Task: estimate the r2SCAN+D4 result for a neutral H interstitial defect in Al2S3 (aluminium sulfide) (space group R-3c) (calculated in a cell of 40 atoms).
Answer: computed widest gap near the Fermi level 2.442 eV and computed gap between filled and empty levels 0.000 eV
Measurements on undoped Al2S3 (wurtzite) find a band gap of 4.1 eV (298 K).

Task: estimate the PBE+D3(BJ) result for a neutral vacancy on the F sublattice (1-fold site) in BiF5 (bismuth pentafluoride) (space group I4/m) (calculated in a cell of 24 atoms).
Answer: computed widest gap near the Fermi level 3.498 eV and computed gap between filled and empty levels 0.329 eV

Task: estimate the GGA-PBE result for Sn-site Bi (site 1 of 2) in Sn3HfO8 (space group Cmmm) (1-in-6 replacement) (remark: doubtful).
Answer: computed widest gap near the Fermi level 0.871 eV

Task: estimate the PBEsol+D3(BJ) result for Sn substituting for Lu (site 1 of 2) in LuGaO3 (space group P63cm) (1 in 6).
Answer: computed widest gap near the Fermi level 2.111 eV and computed gap between filled and empty levels 0.000 eV

Q: What does vdW-DF give for a neutral vacancy on the P sublattice in AsPS3 (space group P21/c) (calculated in a cell of 40 atoms)?
A: The computed widest gap near the Fermi level is 1.051 eV and the computed gap between filled and empty levels is 0.203 eV.

Task: estimate the PBE+D3(BJ) result for Al-site Sn (site 3 of 4) in Al4TeSeS2 (space group P3m1) (1-in-16 replacement).
Answer: computed widest gap near the Fermi level 0.360 eV and computed gap between filled and empty levels 0.000 eV

Q: What does HSE06@PBE give for a neutral vacancy on the O sublattice (next to 1 Cd and 3 Zn) in Zn4CdMgO6 (space group Pmm2) (calculated in a cell of 24 atoms)?
A: The computed widest gap near the Fermi level is 1.946 eV and the computed gap between filled and empty levels is 1.946 eV.

Q: What does GGA-PBEsol give for GeSiO4 (space group Cmmm)?
A: The computed widest gap near the Fermi level is 2.654 eV and the computed gap between filled and empty levels is 2.654 eV.

Task: estimate the r²SCAN result for Li8HfO6 (space group R-3).
Answer: computed widest gap near the Fermi level 6.114 eV and computed gap between filled and empty levels 6.114 eV

Q: What does GGA-PBE give for a neutral vacancy on the O sublattice in anatase-type zirconium dioxide (space group I41/amd) (calculated in a cell of 30 atoms)?
A: The computed widest gap near the Fermi level is 3.045 eV and the computed gap between filled and empty levels is 0.806 eV.
Measurements on undoped ZrO2 (P21/c) find a band gap of 5.5 eV.

Task: estimate the r²SCAN result for LiNbO2 (space group P63/mmc).
Answer: computed widest gap near the Fermi level 2.245 eV and computed gap between filled and empty levels 1.836 eV

Task: estimate the HSE06 result for a neutral vacancy on the Al sublattice (site 1 of 2) in Al2Ga2InAs5 (space group Cm) (calculated in a cell of 30 atoms).
Answer: computed widest gap near the Fermi level 0.502 eV, computed gap between filled and empty levels 0.000 eV, net spin moment of the cell 0.999 μB and largest spin moment on one atom 0.148 μB

Q: What does HSE06 give for a neutral vacancy on the In sublattice in normal spinel magnesium indium oxide (calculated in a cell of 28 atoms)?
A: The computed widest gap near the Fermi level is 1.504 eV, the computed gap between filled and empty levels is 0.000 eV and the largest spin moment on one atom is 0.439 μB.

Q: What does GGA-PBE give for a neutral N vacancy (site 8 of 8) in GeSi5N8 (space group Pm) (28-atom cell)?
A: The computed widest gap near the Fermi level is 1.412 eV and the computed gap between filled and empty levels is 0.000 eV.

Q: What does PW91 give for a neutral vacancy on the Al sublattice in AlInPAs (space group Pmm2) (calculated in a cell of 32 atoms) (remark: doubtful: the moment doesn't fit the electron count, so bands are partly filled on this k-mesh)?
A: The computed widest gap near the Fermi level is 0.850 eV and the computed gap between filled and empty levels is 0.000 eV.

Q: What does HSE06+D3(BJ) give for TaRbCs2O8 (space group I-42m)?
A: The computed widest gap near the Fermi level is 5.593 eV and the computed gap between filled and empty levels is 5.593 eV.

Task: estimate the GFN1-xTB (tight binding) result for W4PS5Se2 (space group Cm) (middle pair).
Answer: computed widest gap near the Fermi level 0.347 eV and computed gap between filled and empty levels 0.000 eV

Task: estimate the HSE06 result for I substituting for Se (next to 3 Bi) in a sheet of Bi3SbSe3Te3 (1 in 6).
Answer: computed widest gap near the Fermi level 1.004 eV and computed gap between filled and empty levels 0.000 eV

Task: estimate the LDA result for Hf-site Bi in Zr2HfS6 (space group P-3m1) (1-in-4 replacement).
Answer: computed widest gap near the Fermi level 0.706 eV and computed gap between filled and empty levels 0.000 eV

Q: What does GGA-PBE give for As-site Te (next to 3 Al and 1 Ga) in CuPt-ordered Ga0.5Al0.5As (space group R3m) (1-in-14 replacement)?
A: The computed widest gap near the Fermi level is 0.937 eV and the computed gap between filled and empty levels is 0.000 eV.

Q: What does HSE06@PBE give for SnMg2SiN4 (space group I-4)?
A: The computed widest gap near the Fermi level is 3.230 eV and the computed gap between filled and empty levels is 3.230 eV.

Task: estimate the HSEsol result for Hf2ZrTiO8 (space group I-42m).
Answer: computed widest gap near the Fermi level 4.962 eV and computed gap between filled and empty levels 4.962 eV

Q: What does rSCAN give for C-site P (5-fold site) in rhombohedral aluminium carbide (space group R-3m) (1-in-12 replacement)?
A: The computed widest gap near the Fermi level is 1.407 eV and the computed gap between filled and empty levels is 0.000 eV.
Experimentally, undoped Al4C3 (R-3m) has a band gap of 2.3 eV (single crystal, optical absorption).

Task: estimate the r2SCAN+rVV10 result for a neutral Cl-on-Pt antisite in PtCs2Cl3F3 (space group Fmm2) (calculated in a cell of 36 atoms) (remark: doubtful: the cell's symmetry or starting geometry may have kept it from a lower structure).
Answer: computed widest gap near the Fermi level 1.477 eV and computed gap between filled and empty levels 0.641 eV